Computed values

Compound & Symmetry & Case & Theory & Result & lab value \\
\hline
CsRbLiSb & P21/m & - & PBE0 & median energy of optical excitations 4.077 eV & - \\
NiCoRuFe & Fmmm, No. 69 & - & PBEsol & E_form 0.08 eV/atom & - \\
Co4Ru2NiPdCu6 & Amm2 & - & r2SCAN & volume per atom 11.9 Å³ per atom & - \\
PtCaAs & P-6m2, No. 187 & (11-20) face, 6.3-Å-thick slab & HSE06 & calculated VBM–CBM gap 0.00 eV & bulk PtCaAs (I41md): band gap = 0 eV (a metal, no gap) \\
PdPt2Fe3 & P4/mmm, No. 123 & - & MS-PBEl & N(E) within ~0.2 eV of EF 0.595 states/eV per atom; DOS spin polarization near EF -46.63 %; maximum local spin moment 3.100 μ_B & - \\
V11Mo & Immm & - & r2SCAN & volume per atom 13.4 Å³ per atom & - \\
PdNa2Cl6 & R-3, No. 148 & ultrathin sheet, 4 ML & rSCAN & calculated Eg^dir 1.960 eV & - \\
MgIr2Sn2 & P2/c & Al substituting for Sn (4-fold site), 1 in 12 & HSE06 & N(E) within ~0.4 eV of EF 0.307 states/eV per atom & - \\
MoTe2 & P-6m2, No. 187 & - & LDA (VWN) & calculated Eg^dir 1.018 eV & MoTe2 (P63/mmc): smallest direct gap = 1.03 eV (room-temperature photoluminescence) \\
Mo2Ta5 & I4/mmm, No. 139 & (001) face, 11.4-Å-thick slab & HSEsol & calculated VBM–CBM gap 0.00 eV & - \\
MnCrAs & P4/nmm, No. 129 & - & PBEsol+DMFT & max. long-lived d moment (PM state) 2.486 μ_B; largest equal-time local magnetic moment of any d shell 2.981 μ_B & - \\
CuRh3Ti2 & P-3m1, No. 164 & neutral Rh vacancy defect (v_Rh) (next to 3 Cu, 6 Rh and 5 Ti), 36 atoms per supercell & optB88-vdW & N(E) within ~0.4 eV of EF 0.501 states/eV per atom & - \\